{"formula": "rhombohedral aluminum fluoride", "xc": "r²SCAN", "volume [Å³ per atom]": 10.8, "measured": "volume 10.92 Å³/atom (diffraction)"}
{"formula": "hexagonal Sn2SbO6", "sg": "P-6c2, no. 188", "xc": "r2SCAN+rVV10", "volume [Å³ per atom]": 13.0}
{"formula": "TiW4Ir3", "sg": "P-6m2", "xc": "r²SCAN", "volume [Å³ per atom]": 15.1}
{"formula": "orthorhombic ErH2(BH4)", "sg": "Pban, no. 50", "xc": "r2SCAN+rVV10", "volume [Å³ per atom]": 8.4}
{"formula": "monoclinic La2Co2S5", "sg": "Pm, no. 6", "xc": "r2SCAN+rVV10", "volume [Å³ per atom]": 22.0}
{"formula": "monoclinic Sn2Sb2O5", "sg": "P21/c, no. 14", "xc": "r2SCAN+rVV10", "volume [Å³ per atom]": 15.2}
{"formula": "monoclinic WO3", "sg": "P21/c", "case": "no spin", "xc": "r2SCAN+rVV10", "volume [Å³ per atom]": 12.8, "measured": "WO3 (P21/c): volume 13.24 Å³/atom (diffraction)"}
{"formula": "orthorhombic Bi2ZrSnS6", "sg": "Pmn21, no. 31", "case": "no spin", "xc": "r2SCAN+rVV10", "volume [Å³ per atom]": 25.4}